tetragonal CrFeV<sub>6</sub> (No. 123) | OFR2 | mean atomic volume 12.3 Å³ per atom
Tl2HgBr4 (C2/m) | r²SCAN | mean atomic volume 34.9 Å³ per atom
triclinic Mg<sub>2</sub>O<sub>2</sub>S<sub>3</sub>Zn<sub>3</sub> (No. 1) | SCAN+rVV10 | mean atomic volume 16.3 Å³ per atom
LaLuRh5B4 (Fmm2) | GGA-PBEsol | mean atomic volume 13.5 Å³ per atom
tetragonal GePt<sub>10</sub>Sc<sub>2</sub>Si (No. 139) | r²SCAN+rVV10 | mean atomic volume 15.7 Å³ per atom
tetragonal In<sub>3</sub>PtSc<sub>4</sub> (No. 123) | GGA-PBEsol | mean atomic volume 20.6 Å³ per atom
tetragonal PSY (No. 129) | GGA-PBEsol | mean atomic volume 18.6 Å³ per atom
triclinic Ni<sub>4</sub>PdSn (No. 2) | r²SCAN | mean atomic volume 12.7 Å³ per atom
monoclinic Cd<sub>2</sub>CuInSe<sub>4</sub> (No. 8) | r²SCAN+D3(BJ) | mean atomic volume 26.2 Å³ per atom
monoclinic Se<sub>4</sub>TiZr (No. 12) | rVV10 | mean atomic volume 24.3 Å³ per atom; vs experimental value: Se4TiZr (P2/m): volume = 23.13 Å³/atom (diffraction)
layered LiO<sub>2</sub>Rh | r²SCAN | mean atomic volume 9.4 Å³ per atom
orthorhombic S<sub>3</sub>SeSnZr (No. 31) | PET-OMat-S+D3(BJ) (machine-learned potential) | mean atomic volume 23.2 Å³ per atom